rhombohedral graphite (C) (R-3m), N substituting for C, 6.25% N by PBEsol => computed gap between filled and empty levels 0.000 eV
2H-TaS2 (P63/mmc), atomically thin sheet, N = 2 layers by vdW-DF-cx => work function 6.12 eV [experiment: TaS2 (P63/mmc): work function 5.6 eV]
CrBO3 (R-3c), Sn substituting for Cr, 1 in 8 by r2SCAN => net spin moment of the cell 22 μB, largest spin moment on one atom 2.621 μB
C11b WSi2(001), 15.6 Å thick film by PBE => work function 4.50 eV [experiment: WSi2 (I4/mmm): work function 4.7 eV (approximate mid-value of reported values)]
Ba2CuO3 (Immm), (001) surface, 6.5 Å film by PBE (remark: doubtful) => density of states within about 0.2 eV of the Fermi level 0.117 states/eV per atom
PdAuSn8(010) (C222), 11.6 Å thick film by PBE (remark: doubtful) => density of states within about 0.2 eV of the Fermi level 0.478 states/eV per atom
LuNi4P2 (P42/mnm), (001) surface, 5.3 Å film by MACE-MPA-0 (machine-learned potential) => surface energy 1.81 J/m²
InAlO3 (C2/m), (100) surface, 18.9 Å film by PBEsol => ionization potential 6.71 eV
Cs2SnBr3Cl3 (Fmm2) by PBEsol => volume 33.1 Å³ per atom
rutile MgF2 (P42/mnm), (110) surface, 9.8 Å film by PBE0 => computed smallest direct gap 8.844 eV [experiment: bulk MgF2 (P42/mnm): optical gap 11.8 eV (single crystal, approximate one-photon absorption edge)]
W2Mo3 (C2/m), (100) surface, 6.4 Å film by PBEsol => surface energy 3.51 J/m²
InGa4P3As2 (Cm) by PET-OMAD-S (machine-learned potential) => energy of formation -0.32 eV per atom
Li, (0001)-oriented film, thickness ~10 Å, Sc replacing the outermost Li atoms by r2SCAN => density of states within about 0.2 eV of the Fermi level 1.215 states/eV per atom
Co3NiSi8 (Cmmm), iron substituting for cobalt (FeCo) (site 1 of 2), 1-in-6 replacement by r2SCAN => density of states within about 0.4 eV of the Fermi level 0.308 states/eV per atom
TaNbO5(010) (P21/m), 9.6 Å thick film by r2SCAN => electron affinity 3.99 eV
Bi2SbAsSe3Te3 (Pm) by PET-OMAD-S+D3(BJ) (machine-learned potential) => energy of formation -0.20 eV per atom
PdNiGe2(100) (Pmn21), 7.0 Å thick film by r2SCAN => surface energy 1.35 J/m²
Ru2GeSi(001) (P21), 4.8 Å thick film by LDA => work function 4.98 eV
LaYTaNbO8 (P2) by SevenNet-l3i5 (machine-learned potential) => transverse speed of sound in a polycrystal 2.954 km/s, elastic Debye temperature 414.3 K
TaNbN(11-20) (P3m1), 7.7 Å thick film by PBEsol => work function 3.69 eV
Pb2TiHfO6 (Pmm2), neutral oxygen vacancy defect (VO) (site 4 of 5), 30 atoms per supercell, pure elements as reference by SCAN (remark: doubtful: it includes the strain energy of another functional's geometry) => defect formation energy 5.17 eV
Li3Mg (Fm-3m) by PET-OMAD-S (machine-learned potential) => bulk modulus 19 GPa
LiCuIn2Se4 (I-4), neutral copper on the indium site (CuIn) (site 2 of 2), supercell size: 32 atoms by PBEsol+D3 (remark: doubtful) => net spin moment of the cell 0.426 μB, largest spin moment on one atom 0.064 μB
PbSnO3 (Cmcm) by PBEsol => volume 14.0 Å³ per atom [experiment: PbSnO3 (Fd-3m): volume 15.39 Å³/atom (diffraction)]
WRuO4(001) (P-421m), 5.7 Å thick film by PBE => electron affinity 4.73 eV
Al2CS (R3m) by LDA => density of states within about 0.4 eV of the Fermi level 0.135 states/eV per atom
MgBe2B2O6 (Pnnm) by PBEsol (remark: doubtful: the cell and its end members may not have kept one structure) => energy of mixing from Mg3B2O6 and Be3B2O6 in the Pnnm structure 95.77 meV/atom
Fe2O3 (R-3c) by PBEsol => density of states within about 0.4 eV of the Fermi level 0.718 states/eV per atom, spin polarisation near the Fermi level -80.99 %, largest spin moment on one atom 0.925 μB [experiment: Fe2O3 (α, R-3c): ordered moment 4.9 μB (for Fe, 4.2 K)]
Na4IrO4 (I4/m) by r2SCAN => largest spin moment on one atom 0.453 μB
YScTa2O8 (P2), zirconium substituting for scandium (ZrSc), 1-in-4 replacement by r2SCAN+rVV10 => net spin moment of the cell 1 μB, largest spin moment on one atom 0.061 μB
B2 NiAl(110), 8.2 Å thick film by r2SCAN => work function 4.86 eV [experiment: work function 4.81 eV (CsCl structure (B2), (110) face, photoemission low-energy cutoff)]
Rb2SbCl6 (Fm-3m), sulfur substituting for chlorine (SCl), 1-in-24 replacement by PBEsol => lattice constant a 10.09 Å, mean distance from the doped site to its nearest neighbour 2.313 Å, change in volume per atom -0.397 %